With r2SCAN, we obtain for Mg2AgF5 (space group Cmcm) (+2% isotropic strain within the (001) plane) a mean atomic volume of 12.7 Å³/atom.
With r²SCAN+D3(BJ), we obtain for Kr (space group Im-3m) (under an applied pressure of 1 GPa) a mean atomic volume of 39.6 Å³/atom.
Calculations on Hf3Pt2NiGe3 (space group P3m1) with r2SCAN yield a mean atomic volume of 18.4 Å³/atom.
With HSE06+D3, we obtain for LiYBr4 (space group P2/m) (-1% uniaxial strain along [010]) a mean atomic volume of 30.3 Å³/atom.
With PBEsol, we obtain for RuNi3Ge2Si2 (space group Amm2) (under uniaxial strain of -2% in the [010] direction) a mean atomic volume of 12.4 Å³/atom.
Calculations on Ag2MnCl4 (space group I-4) with r2SCAN yield a mean atomic volume of 26.3 Å³/atom.
Calculations on V3Cr3Sb2 (space group R32) (at 10 GPa) with PET-MAD-S 1.6 (machine-learned potential) yield a mean atomic volume of 13.3 Å³/atom.
With N12, we obtain for TaRuFeIn (space group F-43m) a mean atomic volume of 14.8 Å³/atom.
With HSE06, we obtain for BaMoS3 (space group Pm-3m) a mean atomic volume of 21.6 Å³/atom.
Calculations on Al2W2O7 (space group C2/m) (under an applied pressure of 10 GPa) with r2SCAN yield a mean atomic volume of 10.3 Å³/atom.
Calculations on K2OsBr6 (space group Fm-3m) (under uniaxial strain of -1% in the [111] direction) with r2SCAN yield a mean atomic volume of 30.6 Å³/atom. When unstrained K2OsBr6 (Fm-3m) is measured, the volume is 30.35 Å³/atom (diffraction).
With PET-OMat-S (machine-learned potential), we obtain for DyCuPb (space group P4/nmm) a mean atomic volume of 26.0 Å³/atom.
With PBEsol, we obtain for MnFeCo2Pt4 (space group Pmm2) a mean atomic volume of 13.3 Å³/atom.
With r2SCAN, we obtain for CoNiCu3 (space group Fmm2) (Fmm2 order) a mean atomic volume of 11.1 Å³/atom.
With SCAN, we obtain for AlB3N3P (space group Amm2) a mean atomic volume of 8.6 Å³/atom.
Calculations on MnBiO3 (space group Pm-3m) with SevenNet-0 (machine-learned potential) yield a mean atomic volume of 12.2 Å³/atom.
With HSE06, we obtain for RbCl2 (space group I4/mmm) (-1.5% isotropic strain within the (110) plane) a mean atomic volume of 37.6 Å³/atom.
With r²SCAN+D3(BJ), we obtain for C4H6AuF6N2P (space group Pa-3) (+1% uniaxial strain along [110]) a mean atomic volume of 11.3 Å³/atom. When unstrained C4H6AuF6N2P (Pa-3) is measured, the volume is 11.80 Å³/atom (90 K, diffraction).
Calculations on Nb2MoSe4Te2 (space group P3m1) (-1% uniaxial strain along [1-100]) with r²SCAN+rVV10 yield a mean atomic volume of 24.0 Å³/atom.
Calculations on WSiO4 (space group Pmmm) (Pmm2 configuration, 50% heteroatomic pairs) with CHGNet 0.3.0 (machine-learned potential) yield a mean atomic volume of 10.2 Å³/atom.
Calculations on BaSr2MgTe4 (space group Cmmm) (P2/m configuration, 62% heteroatomic pairs) with SevenNet-l3i5 (machine-learned potential) yield a mean atomic volume of 36.3 Å³/atom.
With MACE-MPA-0 (machine-learned potential), we obtain for 10H-ZnS (space group P63mc) a mean atomic volume of 20.2 Å³/atom. Experimentally, it has a volume of 19.76 Å³/atom (10-layer polytype, diffraction).
Calculations on GeSi2 (space group P-3m1) (-2.4% isotropic strain within the (0001) plane) with Tersoff (force field) yield a mean atomic volume of 20.1 Å³/atom.
Calculations on TiVIr6 (space group P-6m2) with PBEsol yield a mean atomic volume of 13.9 Å³/atom.